Calculated properties

LaRuIr2B2 in Cmmm was studied in a learned potential, on a structure that the potential relaxed and DFT didn't, where its equilibrium volume V$_0$ from ML force field relaxation only (no DFT relaxation) equals 13.53 Å³ per atom, its MLIP formation energy (MLIP-relaxed structure, no DFT relaxation) equals -0.605 eV/atom and its MLIP energy above competing phases (MLIP-relaxed structure, no DFT relaxation) equals 21 meV atom⁻¹.
chalcopyrite As$_2$CdSi was studied in DFT-HSE06, where its calculated smallest direct gap equals 1.43 eV, its calculated energy gap including spin-orbit interaction equals 1.38 eV, its D$_{calc}$ equals 5.03 g/cm³ and its energy relative to the most stable decomposition products equals -42 meV atom⁻¹. Measurements on it find a band gap of 1.6 eV, a band gap of 1.52 eV and a density of 5.12 g/cm³ (chalcopyrite, 298 K, X-ray).
MgGeO3 in R3c was studied in r2SCAN+U, where its net magnetic moment μ equals 0.00 μB per atom.
Fe$_3$Ge$_2$O$_8$ in Pnnm was studied in r2SCAN+U, where its K$_0$ equals 87 GPa.
AsP$_5$Ru$_6$Ti$_6$ in P-62m was studied in DFT-r2SCAN, where its net magnetic moment μ equals 0.00 μB per atom.
Ca$_2$H$_6$PdRu in Fm-3m (temperature: 600, bands: hse06, doping: 21) was studied in r2SCAN's bands fitted to HSE06's (with spin-orbit coupling), where its bandgap of the input band structure (HSE06 with spin-orbit coupling, negative if the bands overlap) equals 0.57 eV.
Within DFT-r2SCAN, B$_2$Cs$_2$KO$_6$Sc in P2$_1$ is found to have a K$_0$ of 34 GPa.
Within DFT-r2SCAN, the (001) face of As$_2$Ge$_4$HgSiSn$_2$ in I-4m2 is found to have an E$_{vac}$ − E$_{VBM}$ of 4.31 eV.
Mo$_3$Re$_2$Tc$_3$ in R32 was studied in DFT-r2SCAN, where its net magnetic moment μ equals 0.00 μB per atom.
Cu$_2$Nb in P6/mmm (without spin polarization) was studied in DFT-r2SCAN, where its D$_{calc}$ equals 9.02 g/cm³, its energy of cohesion equals 4.76 eV/atom and its D(E$_F$) equals 0.254 per eV per atom.
Within DFT-r2SCAN, Au$_3$NbTe$_4$ in P-43m (temperature: 900, carriers: electrons, doping: 19) is found to have an electron mobility μ$_e$ at 900 K along the second-highest-mobility axis (AMSET) of 6 cm2/V·s, a polar optical phonon (POP) fraction of intrinsic electron scattering at 900 K of 86 %, a Fröhlich scattering rate for electrons in the pristine material at 900 K of 97.3 per ps, an AMSET-calculated mobility at 900 K for an electron concentration of 10¹⁹ cm⁻³ of 4 cm2/V·s, an electron conductivity σ$_n$ at 900 K (10¹⁹ electrons/cm³, AMSET) of 7 S/cm and a (S²σ)_max along the best-performing axis (n-type, T = 900 K, AMSET) of 22.2 μW/(cm K²).
Within DFT-r2SCAN, NV in P6$_3$/mmc is found to have a formation energy per atom of -1.24 eV/atom. In the lab, NV (Fm-3m) shows a formation enthalpy of -52 kcal/mol (298 K).
Within r2SCAN+rVV10, the (10-10) face of BaPo in P6$_3$/mmc is found to have a specific surface energy of 0.47 J m-2.
In$_6$O$_{12}$W in R-3 was studied in DFT-HSE06, where its calculated E$_g$ equals 3.71 eV.
Within r2SCAN, from the Fermi surface, ZrTaC2 in R-3m is found to have a mean plasma energy ħω_p of 6.24 eV.
Within HSE06, of the electrons alone, at long wavelengths, Li$_3$Lu$_4$Na$_3$O$_9$ in R3m is found to have a Δn of 0.160 and an optical index n of 1.788.
Co$_3$MgNb$_2$Sb$_3$ in Imm2 (temperature: 600, bands: hse06, carriers: holes, doping: 19) was studied in AMSET without the carriers' screening of phonons (r2SCAN's bands fitted to HSE06's, with spin-orbit coupling), where its AMSET thermopower at 600 K for 10¹⁹ cm⁻³ hole doping equals 484 μV/K, its AMSET-calculated p-type power factor maximized over carrier concentration at 600 K equals 16.6 μW/(cm K²), its AMSET best-axis power factor S²σ at optimal hole doping at 600 K equals 42.5 μW/(cm K²), its best-to-worst-axis S²σ ratio at 600 K from AMSET, at the hole concentration that maximises the best-axis S²σ equals 18.8 and its figure of merit zT at 600 K and optimal hole doping, using an assumed value of κ$_l$ equals 0.66.
Within DFT-r2SCAN, Cs2Rb2K2O in I41/acd is found to have a cell volume per atom of 65.6 Å³ per atom.
Within DFT-HSE06, BaNaNbO$_6$Ti in R3m is found to have a cell volume per atom of 12.6 Å³ per atom.
Within DFT-r2SCAN, the (10-11) face of HfO$_6$TaY in P312 is found to have a specific surface energy of 1.05 J m-2.
The (041) face of B$_4$CoTi in Pbam (without spin polarization) was studied in DFT-r2SCAN, where its specific surface energy equals 2.05 J m-2.
Sc3CoGa2Al9 in P4/mmm was studied in DFT-r2SCAN, where its cell volume per atom equals 16.4 Å³ per atom.
Within Meep, on r2SCAN, ReB3 in P-6m2 is found to have a photomask dense-line image contrast of 98.8 % and a reticle-induced offset in best focus between two pitches of 6.2 nm.
Hf3NbRe3Os in P4mm was studied in r2SCAN+rVV10, where its calculated E$_g$ equals 0.00 eV.
Within DFT-HSE06, ClF$_3$GeZn in P2$_1$3 is found to have a calculated E$_g$ of 5.53 eV.
Within r2SCAN+rVV10, the (10-10) face of BrHMgO in P6$_3$mc is found to have an E$_{vac}$ − E$_{VBM}$ of 6.66 eV.
Within DFT-r2SCAN, BeC$_2$Cr in I-42d is found to have a cell volume per atom of 9.8 Å³ per atom.
Within DFT-r2SCAN, DyCu2In in Fm-3m is found to have a D$_{calc}$ of 9.47 g/cm³, an energy relative to the most stable decomposition products of 30 meV atom⁻¹ and a D(E$_F$) of 0.32 per eV per atom.
AlB$_2$CrO$_6$ in R-3 (temperature: 300) was studied in Boltzmann equation in the hybrid HSE06, where its phonon ⟨Γ/ω⟩ at room temperature (HSE06, BTE) equals 0.58 % and its off-diagonal share of the lattice thermal conductivity at room temperature in an HSE06 BTE calculation equals 0.78 %.
the Dy2IrAu(111) surface in Fm-3m was studied in DFT-r2SCAN, where its vacuum work function equals 3.25 eV.
Al$_2$Zn in P4/nmm was studied in r2SCAN+rVV10, where its calculated E$_g$ equals 0.00 eV.
S$_2$SnTa in P6$_3$/mmc was studied in DFT-r2SCAN, where its shear elastic modulus equals 34 GPa and its Young's modulus E equals 88 GPa.